Computed values

compound	symmetry	experiment	functional	atomic volume [Å³/atom]
Al<sub>8</sub>Fe<sub>4</sub>La	I4/mmm	-	r2SCAN meta-GGA	15.3
SnLa<sub>4</sub>Te<sub>3</sub>	P2/c	-	r2SCAN meta-GGA	34.9
beta-NaFeO2-type InLiS<sub>2</sub>	-	volume 22.43 Å³/atom (diffraction)	r2SCAN+rVV10	22.5
forsterite (Mg<sub>2</sub>SiO<sub>4</sub>)	-	volume 10.37 Å³/atom (295 K, diffraction)	r2SCAN meta-GGA	10.3
CClF3	Cmc21	-	rev-vdW-DF2	16.5
AgCr3O8	C2/m	-	r2SCAN+U	13.3
Mn<sub>7</sub>Ti<sub>5</sub>	P-3m1	-	r2SCAN meta-GGA	14.3
HfTa2Te6	C2/m	-	r2SCAN+rVV10	28.2